Simulation summary

Formula	Symmetry	Case	Functional	Remark	Theoretical energy gap [eV]	observed
BeHg2Zn2Te5	R3m	-	HSE06	-	1.13	-
ordered In0.5Al0.5P0.75As0.25	P3m1	-	HISS	-	1.99	-
Mg3BeP2N6	P1	-	HSE06	-	5.58	-
Ta	Im-3m	+4.5% shear strain between [110] and [001]	mBEEF	-	0.00	unstrained Ta (Im-3m): band gap = 0 eV (a metal, no gap)
L12 Ni3Al	-	biaxially strained by +1.6% in the (001) plane	HSE06	-	0.00	unstrained Ni3Al (Cu3Au type, Pm-3m): band gap = 0 eV (a metal, no gap)
Ba2SrCl6	P-62m	-	LDA	-	4.12	-
RbSbO2	C2/c	-	HSE06	-	3.22	-
Cu2ZnSnS2Se2	Fmm2	-	HSE12	-	1.18	-
ordered BeZn1.5Cd0.5SeTe2	C2	+1% uniaxial deformation along [100]	HSE06	-	2.15	-
ordered Hg0.25Zn0.75S0.25Se0.75	Cm	-	DD-RSH-CAM	-	1.92	-
Sn3SeTeS	C2	-	r2SCAN+SOC	doubtful: so small a gap may close between the k-points	0.02	-
KLiSO4	F-43m	-	SCAN0	-	7.60	-
Cs2AcLaSeS3	Pm	-	PBEsol0	-	3.92	-
BaGeSb	P-6m2	on the lattice of BaGeAs	HSE03	-	0.00	-
MgBeCd4Se2Te4	C2	+2% uniaxial strain along [010], other dimensions held	PBEsol	-	0.85	-
B2PAs	I-42d	biaxially strained by +0.8% in the (100) plane	PBE0-1/3	-	2.94	-
rock-salt ZnO	Fm-3m	-	HSE06	-	2.65	ZnO (adamantine, P63mc): band gap = 3.3 eV (300 K)
ordered Mg0.5CdZn0.5SO	Pm	-	HSE06	-	2.28	-
AsSeI	P21/m	-	HSE06+D3(BJ)	-	1.60	-
ordered In0.5Ga0.5N	P3m1	-2% uniaxial deformation along [0001]	r2SCANh	-	1.47	In0.5Ga0.5N (alloy, wurtzite, P63mc): band gap = 1.75 eV (film, 295 K, optical absorption)
ZrAuLi2	Pmm2	-	HSE06	-	0.00	-
Pb3Sn2S3Se2	R3m	external pressure of 2 GPa	HSE06	-	0.17	-
Cu2ZrCl6	R-3	-	TM	-	1.62	-
Mg3Rh4Al	P4/mmm	-	HSE06	-	0.00	-